Simulation summary

Al2Ga2InScN6 (space group Cm) / DFT-PBEsol / calculated bandgap 2.00 eV
hcp iron (10-10) surface (space group P63/mmc), 12.8 Å thick film / revPBE (remark: doubtful: it includes the strain energy of another functional's geometry) / E_surf 3.42 J/m²; vs experiment: Fe (δ, Im-3m): mean surface energy = 1.91 J/m² (at melting point, in argon, zero creep)
C54 TiSi2 (space group Fddd), Ta substituting for Ti, 1 in 12 / PET-OMAD-S (machine-learned potential) / substitutional energy 0.19 eV
InAlGa2O6 (space group R3) / MACE-MPA-0 (machine-learned potential) / polycrystalline transverse sound velocity 3.745 km/s / elastic-constant Debye temperature TD 571.6 K
MgTiO3 (space group C2/m) / DFT-PBE / average volume per atom 11.4 A^3/atom; vs experiment: MgTiO3 (R-3): volume = 10.26 Å³/atom (diffraction)
Li4C2PN3 (space group Amm2), (110) surface, 6.0 Å film / DFT-PBE / ionization potential 4.72 eV
Al4P3As (space group Amm2) / DFT-PBEsol / max. Γ phonon freq. (computed cell) 425.9 cm^-1
CuCo2 (space group I4/mmm) / DFT-PBE / length of lattice vector a 2.545 Å / unit-cell edge length c 10.51 Å / mass per unit volume 8.851 g/cm3 / nearest-neighbor distance averaged over all atoms 2.455 Å / min. internuclear distance 2.409 Å
lutetium nickel borocarbide (100) surface (space group I4/mmm), 6.9 Å thick film / DFT-r2SCAN (remark: doubtful: it includes the strain energy of another functional's geometry) / E_surf 2.50 J/m²
NiO (space group R-3m), neutral O vacancy, 28-atom cell, O-rich / DFT-PBEsol / formation enthalpy 2.45 eV
MoWNbSi6 (100) surface (space group Fmm2), 6.8 Å thick film / DFT-PBEsol / E_surf 2.40 J/m²
GaInN2 (11-20) surface (space group P3m1), 8.4 Å thick film / PET-OMat-S (machine-learned potential) / E_surf 1.22 J/m²
Ni2HfSi2 (space group I4/mmm) / r2SCAN+rVV10 / DOS near EF (about ±0.4 eV) 0.501 states/eV per atom
In2AlSb3 (space group P3m1) / DFT-PBEsol / length of lattice vector a 4.529 Å / unit-cell edge length c 11.07 Å
TiHfS2Se2 (space group Pm), nanosheet, 1-layer-thick film / DFT-PBE / ionization potential 5.47 eV
MgHf2O5 (space group Cmcm), (001) surface, 10.5 Å film / DFT-r2SCAN / electron affinity χ 1.54 eV
rock-salt silver bromide (001) surface, 14.6 Å thick film / HSE06@PBE / calculated bandgap 2.10 eV; vs experiment: AgBr (Fm-3m): band gap = 2.69 eV (an indirect gap, at 4.2 K, by optical absorption, on a pure crystal)
ferroelectric lithium niobate (11-20) surface, 7.7 Å thick film / HSE06@PBE / ionization potential 8.33 eV
AgCo (11-20) surface (space group P-6m2), 6.7 Å thick film / DFT-PBEsol / E_surf 1.28 J/m²
Ta3CN2 (space group Amm2), (010) surface, 18.3 Å film / DFT-PBEsol / E_surf 3.50 J/m²
tungsten digermanide (001) surface (space group I4/mmm), 4.1 Å thick film / DFT-PBE / E_surf 1.42 J/m²
Ru3IrSe8 (space group R-3) / DFT (LDA) (remark: doubtful) / DOS near EF (about ±0.4 eV) 0.262 states/eV per atom
InLu2GaO6 (space group R3) / SCAN (remark: doubtful: it includes the strain energy of another functional's geometry) / ΔE_mix vs. R3 GaIn3O6 and R3 GaLu3O6 1.282 meV per atom
CrTiC2 (space group R-3m), point defect Vac_Cr⁰, supercell of 28 atoms / revPBE (remark: doubtful: the average over energy may be far from the value at the Fermi level itself, and can even change the other way) / DOS near EF (about ±0.4 eV) 0.488 states/eV per atom
FePI (space group Pmn21), point defect Vac_P⁰, 24-atom host supercell, chemical potentials taken from the elemental phases / SevenNet-0 (machine-learned potential) / formation enthalpy 1.90 eV
Zn3S2Se (space group P21), point defect As_S (site 1 of 2), 1 in every 8 substituted / DFT (LDA) (remark: doubtful) / total magnetization of the cell 0.156 μ_B / maximum site-projected spin moment 0.033 μ_B
Pd (space group Fm-3m), (111) surface, 4.5 Å film / WC (remark: doubtful: it includes the strain energy of another functional's geometry) / E_surf 1.69 J/m²; vs experiment: Pd (fcc, Fm-3m): mean surface energy = 2.1 J/m²
Sn2SiGeO8 (space group Immm) / DFT-r2SCAN (remark: doubtful: it includes the strain energy of another functional's geometry) / ΔEf -2.06 eV/atom
GaAlO3 (space group Pmn21), (100) surface, 7.7 Å film / HSEsol (remark: doubtful: the cells may differ in a second way, such as a distortion that only some of them made, so their differences needn't come from the stated change) / calculated bandgap 4.21 eV; vs experiment: GaAlO3 (alloy, R-3c): band gap = 6.45 eV (film, XPS energy-loss onset)
ZnMgO2 (110) surface (space group P4/mmm), 4.3 Å thick film / rigid-ion Morse (force field) / E_surf 1.04 J/m²
AlGaInN3 (100) surface (space group P21), 9.8 Å thick film / PBE0@PBE / calculated bandgap 3.20 eV
arsenic(III) sulfide (space group C2/m), point defect Vac_As⁰ (6-fold site), supercell of 30 atoms, under arsenic-rich conditions / LAK (remark: doubtful: it includes the strain energy of another functional's geometry) / formation enthalpy 1.17 eV